According to PET-OMat-S (machine-learned potential), Ca3Zn3BiSb2H3 (space group R3) has a V/N of 20 Å³/atom.
According to r²SCAN-L, B2 ruthenium monoaluminide (space group Pm-3m) has an average DOS within approximately ±0.4 eV of the Fermi level of 0.794 states/eV per atom.
According to GGA-PBEsol, NaAgCdSnO4 (space group I-4) (remark: without LO-TO splitting) has an ω_max(Γ) of 618 cm^-1.
According to GGA-PBEsol, ZnCdTe2 (space group P-4m2) (4 + 4 superlattice) has an isotropic average of the lattice thermal conductivity tensor at 300 K of 4.206 W/mK, a lattice thermal conductivity perpendicular to the c axis at 300 K of 4.662 W/mK, a c-axis κ_lat at 300 K of 3.294 W/mK and a directionally averaged lattice thermal conductivity at 300 K without isotope scattering of 4.285 W/mK. Experimentally, Cd0.5Zn0.5Te (alloy, F-43m) has a thermal conductivity of 2.473 W/(m K) (295 K, photopyroelectric diffusivity and effusivity).
According to GGA-PBEsol, SnHgS2 (space group P-3m1) has a Voigt–Reuss–Hill shear modulus of 14.05 GPa, an E_Hill of 35.27 GPa, an elastic constant C11 of 84.93 GPa, an elastic constant C12 of 23.65 GPa, an elastic constant C13 of 7.88 GPa and an elastic constant C33 of 20.95 GPa.
At the PBEsol+D3 level, ordered Cd0.6Hg0.4S (space group R3m) (under uniaxial strain of -3% in the [0001] direction, other dimensions fixed) shows an energy difference ΔE with respect to the unstrained lattice of 6.538 meV atom⁻¹ and a tension-positive uniaxial stress of -2.857 GPa.
At the SevenNet-l3i5 (machine-learned potential) level, SrRuRhP2 (space group I-4m2) shows a Voigt–Reuss–Hill shear modulus of 26.42 GPa, an E_Hill of 71.74 GPa, an elastic constant C11 of 179.0 GPa, an elastic constant C12 of 97.13 GPa, an elastic constant C13 of 52.31 GPa and an elastic constant C33 of 81.44 GPa.
At the RPA@r²SCAN level, half-Heusler MgPtSb (space group F-43m) shows an E_f of -0.7 eV per atom.